Simulation summary

With HSE06, we obtain for a randomly substituted solid solution of Y2.167Sc3.833WO12 (R-3) a calculated E_gap of 4.7 eV.
With r2SCAN, we obtain for S8V9 (P1) a calculated E_gap of 0.2 eV.
Calculations on a randomly substituted solid solution of CdGexSi1−xAs2 (x = 0.75) (I-42d) with HSE06 yield a calculated E_gap of 0.8 eV.
With HSE06, we obtain for a randomly substituted solid solution of GaP1−xNx (x = 0.031) (F-43m) a calculated E_gap of 2.2 eV.
Calculations on a randomly substituted solid solution of AgInxAl1−xTe2 (x = 0.9) (I-42d) with HSE06 yield a calculated E_gap of 1.1 eV.
Calculations on a randomly substituted solid solution of AgGaxAl1−xO2 (x = 0.633) (R-3m) with HSE06 yield a calculated E_gap of 2.3 eV.
With HSE06, we obtain for a randomly substituted solid solution of Sn(Se1−xTex)2 (x = 0.1295) (P-3m1) a calculated E_gap of 0.9 eV.
With HSE06, we obtain for a randomly substituted solid solution of ZnxNi1−xCr2O4 (x = 0.5) (Fd-3m) a calculated E_gap of 3.8 eV.
With HSE06, we obtain for a random alloy of MoS1.487O0.513 (R3m) a calculated E_gap of 1.4 eV.
Calculations on a randomly substituted solid solution of GexZr1−xO2 (x = 0.976) (P4_2/mnm) with HSE06 yield a calculated E_gap of 3.7 eV.
Calculations on AlS (R-3m) with r2SCAN+rVV10 yield a calculated E_gap of 1.6 eV.
With r2SCAN+rVV10, we obtain for Sb8Te3 (R-3m) a calculated E_gap of 0.0 eV.
With HSE06, we obtain for a randomly substituted solid solution of ZrxNb1−xO2 (x = 0.625) (P2_1/c) a calculated E_gap of 1.3 eV.
Calculations on a randomly substituted solid solution of AlxGa1−xP (x = 0.631) (F-43m) with HSE06 yield a calculated E_gap of 2.3 eV.
With r2SCAN+rVV10, we obtain for Cl6Li2U (P-31c) a calculated E_gap of 1.1 eV.
Calculations on a randomly substituted solid solution of BN1−xAsx (x = 0.036) (P6_3/mmc) with HSE06 (remark: The cell didn't keep the structure that is given, since its atoms moved up to 1.1 Å from their sites and the atoms of one kind of site moved 0.17 Å together, so its values are those of a distorted form) yield a calculated E_gap of 4.7 eV.
Calculations on ordered W0.5Mo0.5O3 (Amm2) with r2SCAN yield a calculated E_gap of 1.9 eV.
With HSE06, we obtain for a random alloy of MgTe0.889Se0.111 (F-43m) a calculated E_gap of 3.2 eV.
Calculations on CaIrSn (P4/nmm) with r2SCAN+rVV10 yield a calculated E_gap of 0.0 eV.
With HSE06, we obtain for a randomly substituted solid solution of BxMn1−xN (x = 0.933) (P6_3/mmc) (remark: The cell didn't keep the structure that is given, since its atoms moved up to 1.2 Å from their sites and it was strained by 9%, so its values are those of a distorted form) a calculated E_gap of 2.6 eV.
Calculations on LaO12Y7 (I2_12_12_1) with r2SCAN yield a calculated E_gap of 4.3 eV.
With HSE06, we obtain for a randomly substituted solid solution of (BixCr1−x)2S3 (x = 0.625) (P1) (remark: The cell didn't keep the structure that is given, since its atoms moved up to 1.3 Å from their sites, so its values are those of a distorted form) a calculated E_gap of 1.1 eV.
With r2SCAN+rVV10, we obtain for Ag2BeCl4 (I-42m) a calculated E_gap of 2.7 eV.
With r2SCAN+rVV10, we obtain for Mg3CdTe4 (P-43m) a calculated E_gap of 2.4 eV. In the lab, Mg3CdTe4 (alloy, F-43m) shows a band gap of 2.8 eV (film).
Calculations on WCoP2 (P63/mmc) with r2SCAN yield a calculated E_gap of 0.0 eV.
Calculations on TlMgAsO4·6H2O (Pmn21) with r2SCAN+rVV10 yield a calculated E_gap of 5.0 eV.
With HSE06, we obtain for a randomly substituted solid solution of MgSi(P1−xAsx)2 (x = 0.25) (I-42d) a calculated E_gap of 1.9 eV.
With r2SCAN, we obtain for Sc3Te (Cmcm) a calculated E_gap of 0.0 eV.
With HSE06, we obtain for a random alloy of CdSiAsP (I-42d) a calculated E_gap of 1.8 eV.
With HSE06, we obtain for a randomly substituted solid solution of MgxZn1−xTe (x = 0.25) (P6_3mc) a calculated E_gap of 2.5 eV. Measurements on undoped Mg0.25Zn0.75Te (alloy, F-43m) find a band gap of 2.4 eV (UV-vis-NIR transmittance).
With r2SCAN+rVV10, we obtain for Ba2RhZn (P63/mmc) a calculated E_gap of 0.0 eV.
With r2SCAN+rVV10, we obtain for SbYZr (I4/mmm) a calculated E_gap of 0.0 eV.